Formula; Symmetry; Theory; Remark; Volume per atom [Å³/atom]; experiment
Mn1 S4 Ti1 V1; Cm; DFT (PBEsol); -; 15; -
Au1 Y1; Cmcm; r2SCAN+SOC; -; 24; Au1 Y1 (Pm-3m): volume 22.54 Å³/atom (diffraction)
Cu7 Ni3; C2/m; DFT (PBEsol); -; 11; -
ordered BaRuAs₀.₂₅P₀.₇₅; I4mm; DFT (PBEsol); -; 27; -
Au1 In1 S1 Se1; Cm; GAM; doubtful: this method may have relaxed the cell to another structure than the given one; 30; -
SrZnO2; P3121; DFT (PBEsol); -; 15; SrZnO2 (Pnma): volume 13.90 Å³/atom (diffraction)
Fe3 Ge3 Mn2; R-3m; PET-OMat-S (machine-learned potential); -; 12; -
Ge1 Mg1 Pb2 Se4; Pmm2; DFT (r2SCAN); -; 26; -
DyVO4; I41/a; DFT (r2SCAN); -; 12; DyVO4 (I41/amd): volume 13.42 Å³/atom (diffraction)
Ag2 Al1 Mn1 S4; C2; DFT (PBEsol); -; 21; -
BaAg2O2; I41/amd; AM05; -; 18; -
Ba1 Ga1 Ge1; P-6m2; HISS+SOC; -; 28; -
B2 C1 Rh2 Y1; Fmmm; PET-OMat-S (machine-learned potential); -; 12; -
Sc3Ir2Cu; Cmmm; DFT (PBEsol); -; 16; -
Zr2TiNi; P4/mmm; PET-OMat-S (machine-learned potential); -; 18; -
ordered Sn₀.₆Si₀.₄; Imma; DFT (r2SCAN); -; 29; -
Ca3 Cu7 Mg1 Zn1; R3m; DFT-LDA; -; 16; -
Pd1 Ta1 Zn2; P4/mmm; DFT (PBEsol); -; 15; -
Ag1 Rh2 Zn3; Cmmm; PET-MAD-S 1.6 (machine-learned potential); -; 14; -
D022 VPd₃; I4/mmm; MEAM (force field); not the ground state; 15; volume 14.34 Å³/atom (diffraction)
ZnHg3Te4; Pmn21; PET-MAD-S 1.6 (machine-learned potential); -; 34; -
CaEuFe4Si4; Cmmm; DFT (r2SCAN); doubtful: it relaxed to a cell whose proportions differ from the given one's by over 8%; 16; -
Br3 Ca1 Cs1; Cmcm; PET-MAD-S 1.6+D3(BJ) (machine-learned potential); -; 35; -
Ba1 Pt1 Zn1; P6₃/mmc; DFT (PBEsol); -; 25; -
Ge1 Si2 Ti2 V1; Cmmm; PET-MAD-S 1.6 (machine-learned potential); -; 14; -
Ag4 Ga5 Zn2; C2/m; DFT (PBEsol); -; 16; -
Ga2 S1 Si1; I-42d; DFT (PBEsol); -; 21; -
AgGe2As3; Cc; SevenNet-0 (machine-learned potential); -; 25; -
Pt1 Zn1; Pmmn; HSE12s; -; 15; Pt1 Zn1 (P4/mmm): volume 14.40 Å³/atom (diffraction)
Sr3Nb2O8; R-3m; DFT (r2SCAN); -; 16; -
Cr1 La1 O1 Se2; C2/m; MACE-MPA-0 (machine-learned potential); -; 20; -
La4AlGa3O12; P-1; DFT (PBEsol); -; 11; -